r²SCAN+rVV10 predicts that Pm-3m HoTl(100) on Pnma NiSi(001) has a work of separation (WoS) of 3.72 J/m^2, a shortest interatomic distance across the interface of 2.67 angstrom and a ΔΦ (film relative to the substrate) of -1.29 eV.
r²SCAN+rVV10 with HSE06 band edges predicts that an orthorhombic Nb2C(100)/trigonal Li2ZrF6(10-10) stack (remark: this method failed a lab check: a barrier's change between two metals on one substrate) has an electron Schottky barrier of 1.44 eV and a hole Schottky barrier of 7.55 eV.
r²SCAN+rVV10 with HSE06 band edges predicts that a cubic RuAl(100)/rock-salt MgO(100) stack (remark: this method failed a lab check: a barrier's change between two metals on one substrate) has an electron Schottky barrier of 3.16 eV and a hole Schottky barrier of 3.54 eV.
r2SCAN meta-GGA predicts that a Pt3Ta electrode on amorphous HfO2 (remark: a learned potential made the glass; this method failed a lab check: effective work function on HfO₂) has a WF_eff of 4.53 eV.
r²SCAN+rVV10 gives a cubic NaBr(100)/hexagonal BaAgSb(0001) stack, lattice match 2 a work of separation (WoS) of 0.316 J/m^2, a shortest interatomic distance across the interface of 3.21 angstrom and an interfacial dipole of 0.945 eV.
r²SCAN+rVV10 predicts that Pnma LaCrO3(001) on R3m BaTiO3(11-20), fit 2 has a work of separation (WoS) of 3.19 J/m^2, a shortest interatomic distance across the interface of 1.95 angstrom and an interfacial dipole of 0.136 eV.
r²SCAN+rVV10 gives a trigonal MgI2(0001)/cubic CuI(110) stack a work of separation (WoS) of 0.138 J/m^2, a shortest interatomic distance across the interface of 3.86 angstrom and an interfacial dipole of -0.0205 eV.
r2SCAN meta-GGA predicts that Ba7SrPb4Ti4O24 in P-43m has an atomic volume of 14.0 Å3/atom.
r²SCAN+rVV10 predicts that P6/mmm ThIr5(0001) on F-43m AlSb(100), fit 3 (remark: this method failed a lab check: work of separation) has a work of separation (WoS) of 3.71 J/m^2.
r²SCAN+rVV10 predicts that a cubic NaF(100)/orthorhombic InGaN2(010) [wurtzite (10-10)] stack has a work of separation (WoS) of 0.661 J/m^2, a shortest interatomic distance across the interface of 2.27 angstrom and an interfacial dipole of -1.81 eV.
r²SCAN+rVV10 predicts that a cubic ScB12(100)/cubic LiCl(100) stack (remark: this method failed a lab check: work of separation) has a work of separation (WoS) of 0.476 J/m^2.
r2SCAN meta-GGA predicts that cubic Sc3InO in Pm-3m has a heat of formation of -1.61 eV per atom.
HSE06 + spin-orbit coupling gives Al0.0625Ga0.9375As0.4375Sb0.5625/In0.4375Al0.5625As on InP(001) an Ec(second layer) - Ec(first layer) of 0.0224 eV, an Ev(first layer) - Ev(second layer) of 0.728 eV, a computed Eg(first layer) of 0.777 eV and a computed Eg(second layer) of 1.53 eV.
r²SCAN+rVV10 with HSE06 band edges gives the orthorhombic MoO3(100)/tetragonal Ba2CaWO6(110) heterojunction an Ev(film) - Ev(substrate) of -1.47 eV and an Ec(film) - Ec(substrate) of -2.52 eV.
r2SCAN meta-GGA predicts that Na4Sr4ZrTiO10 in P4 has a computed direct gap Eg^dir of 4.09 eV.
r²SCAN+rVV10 with HSE06 band edges gives a tetragonal MnIr(112)/rhombohedral LaAlO3(11-20) stack (remark: this method failed a lab check: a barrier's change between two metals on one substrate) an electron Schottky barrier of 2.07 eV and a hole Schottky barrier of 3.17 eV.
r²SCAN+rVV10 predicts that a cubic BaS(100)/orthorhombic BaGeO3(001) stack has a work of separation (WoS) of 0.788 J/m^2, a shortest interatomic distance across the interface of 2.62 angstrom and an interfacial dipole of 0.754 eV.
r²SCAN+rVV10 predicts that a trigonal MgI2(0001)/cubic RbBr(100) stack has a work of separation (WoS) of 0.181 J/m^2, a shortest interatomic distance across the interface of 3.92 angstrom and an interfacial dipole of 0.165 eV.
In the lab, Zn2SiO4 (R-3) shows a volume of 12.52 Å³/atom (diffraction). r2SCAN meta-GGA gives tetragonal zinc orthosilicate in I-42m an atomic volume of 12.3 Å3/atom.
r²SCAN+rVV10 with HSE06 band edges gives the tetragonal MgF2(101)/rosiaite-type PbSb2O6(10-11) heterojunction, lattice match 2 an Ev(film) - Ev(substrate) of -3.11 eV and an Ec(film) - Ec(substrate) of 3.31 eV.
r²SCAN+rVV10 gives a L12 ThRh3(110)/cubic BaO(100) stack, lattice match 2 (remark: this method failed a lab check: work of separation) a work of separation (WoS) of 1.75 J/m^2.
DFT (PBEsol) gives monoclinic Tl2Cu2ZrTiTe6 in C2/m an atomic volume of 26.1 Å3/atom.
r²SCAN+rVV10 gives R-3m RbLuSe2(10-14) on Pnma CuSbS2(001) a work of separation (WoS) of 0.462 J/m^2, a shortest interatomic distance across the interface of 2.43 angstrom and an interfacial dipole of -0.399 eV.
r²SCAN+rVV10 predicts that a tetragonal YSi2(001)/TiO2(112) [I41/amd] stack has a shortest interatomic distance across the interface of 1.70 angstrom and an interfacial dipole of -0.771 eV.